{"formula": "Ba4ZrSnO8", "sg": "Cmmm", "xc": "HSE06+BSE", "refractive index n at 589 nm with electron-hole interaction": 2.136}
{"formula": "Nb3W", "sg": "Pm-3n", "xc": "revTPSS", "N(E) within ~0.4 eV of EF [states/eV per atom]": 1.181, "alloy formation energy referenced to the Pm-3n phases of tungsten and niobium [meV per atom]": 0.384}
{"formula": "NbTa2Mo3", "sg": "Cmm2", "xc": "DFT-PBEsol", "N(E) within ~0.2 eV of EF [states/eV per atom]": 0.706, "polycrystalline shear modulus in the Voigt-Reuss-Hill approximation [GPa]": 83.21, "E_Hill [GPa]": 223.2, "orientationally averaged unscreened plasma frequency [eV]": 7.057, "direction-averaged resistivity scaling figure of merit (ρ0λ) [10⁻¹⁶ Ω m²]": 7.245, "Poisson's ratio from the Hill-averaged bulk and shear moduli": 0.342}
{"formula": "Cd2SnS2Te", "sg": "P3m1", "xc": "hybrid DFT (HSE06)", "lowest optical phonon frequency at Γ (imaginary shown as negative) [cm^-1]": 11.29}
{"formula": "Ge2Se", "sg": "P21/m", "xc": "r²SCAN+rVV10", "N(E) within ~0.4 eV of EF [states/eV per atom]": 0.064, "max. Γ phonon freq. (computed cell) [cm^-1]": 309.3}
{"formula": "Ti2MoPd", "sg": "P4/mmm", "xc": "DFT (r2SCAN)", "E_f [eV atom⁻¹]": -0.44}
{"formula": "Rb3YBr6", "sg": "R-3", "xc": "SevenNet-0 (machine-learned potential)", "C11 [GPa]": 17.95, "C12 [GPa]": 10.72, "C13 [GPa]": 7.44, "C33 [GPa]": 21.31, "C44 [GPa]": 1.38}
{"formula": "MgZr2Ir3", "sg": "P4/mmm", "xc": "DFT-PBEsol", "(ρλ)_c [10⁻¹⁶ Ω m²]": 58.15}
{"formula": "Zr4Hf3TiGe4", "sg": "I-42m", "xc": "DFT-PBEsol", "E_f [eV atom⁻¹]": -0.71}
{"formula": "Sr4TeSe3", "sg": "R-3m", "xc": "DFT (LDA)", "E_f [eV atom⁻¹]": -2.02}
{"formula": "WMo3SSe7", "sg": "P3m1", "case": "at 4.5 GPa", "xc": "r²SCAN+D3(BJ)", "a [angstrom]": 3.240, "lattice parameter c [angstrom]": 24.70, "ρ [g cm⁻³]": 7.815, "average nearest-neighbor distance [angstrom]": 2.489, "minimum first-shell distance around S [angstrom]": 2.403, "d_max from S to its first coordination shell [angstrom]": 2.403}
{"formula": "SrCa5O6", "sg": "C2/m", "xc": "DFT (r2SCAN)", "mean distance between the oxygen site and the 6 closest atoms [angstrom]": 2.431}
{"formula": "Sr2P2O2S3", "sg": "C2/m", "xc": "hybrid DFT (HSE06)", "calculated Eg [eV]": 1.52}
{"formula": "PdCu2", "sg": "C2/m", "case": "ε_[100] = +2.4%, uniaxial", "xc": "DFT-PBEsol", "mean atomic volume [Å³/atom]": 12.6}
{"formula": "Ti2W3N5", "sg": "P-6m2", "xc": "DFT (r2SCAN)", "N(E) within ~0.2 eV of EF [states/eV per atom]": 0.276}
{"formula": "TiMo5Sb2", "sg": "P-4m2", "xc": "r²SCAN+SOC", "E_f [eV atom⁻¹]": -0.09}
{"formula": "Sc5AlN6", "sg": "P-3m1", "xc": "DFT (r2SCAN)", "E_f [eV atom⁻¹]": -2.05}
{"formula": "NaTlSe2", "sg": "P-6m2", "xc": "MACE-MPA-0 (machine-learned potential)", "K0 [GPa]": 22}
{"formula": "Ba2CuZnO4", "sg": "P4/mmm", "xc": "vdW-DF-cx", "N(E) within ~0.2 eV of EF [states/eV per atom]": 0.090}
{"formula": "Nb3Pd", "sg": "Pm-3n", "xc": "SCAN", "N(E) within ~0.4 eV of EF [states/eV per atom]": 1.041}
{"formula": "elpasolite cesium sodium iron chloride", "xc": "PBEsol+U", "maximum spin magnetic moment on a single atom [μB]": 4.149, "measured": "ordered moment 3.4 μB (for Fe, 1.5 K, neutron powder diffraction)"}
{"formula": "Ba2MnZn2P2O2", "sg": "I4/mmm", "case": "using the Ba2MnZn2As2O2 cell parameters", "xc": "optB88-vdW", "calculated Eg [eV]": 0.00}
{"formula": "AgSnF6", "sg": "P-1", "case": "+3% biaxial strain in the (001) plane, other dimensions held", "xc": "DFT (r2SCAN)", "N(E) within ~0.2 eV of EF [states/eV per atom]": 0.590, "E_strained − E_unstrained [meV per atom]": 2.287, "mean in-plane normal stress in the tension-positive convention [GPa]": 0.766}
{"formula": "Ba3BeN2S", "sg": "P4/mmm", "xc": "MACE-MPA-0 (machine-learned potential)", "mean atomic volume [Å³/atom]": 24.8}